isotropic Eliashberg theory in PBEsol predicts that TiP (P63/mmc) has an isotropic Migdal–Eliashberg critical temperature of 0.2 K.
isotropic Eliashberg theory in PBEsol gives orthorhombic YC4 (Cmcm) an isotropic Migdal–Eliashberg critical temperature of 0.3 K.
isotropic Eliashberg theory in PBEsol predicts that tetragonal NaAlGe (P4/nmm) has an isotropic Migdal–Eliashberg critical temperature of 0.2 K.
isotropic Eliashberg theory in r²SCAN gives orthorhombic YAlSn (Cmcm) an isotropic Migdal–Eliashberg critical temperature of 0.0 K.
isotropic Eliashberg theory in PBEsol predicts that Zr6TcPb2 (P-62m) has an isotropic Migdal–Eliashberg critical temperature of 4.2 K.
isotropic Eliashberg theory in PBEsol predicts that hexagonal BaPd5 (P6/mmm) has an isotropic Migdal–Eliashberg critical temperature of 0.0 K.
isotropic Eliashberg theory in PBEsol gives orthorhombic LaMg2Ni (Cmcm) an isotropic Migdal–Eliashberg critical temperature of 0.2 K.
isotropic Eliashberg theory in PBEsol predicts that orthorhombic CuTe2 (Pnnm) has an isotropic Migdal–Eliashberg critical temperature of 1.5 K. In the lab, CuTe2 (Pa-3) shows a superconducting temperature of 1.3 K (roughly, by transport and specific heat, on a single crystal).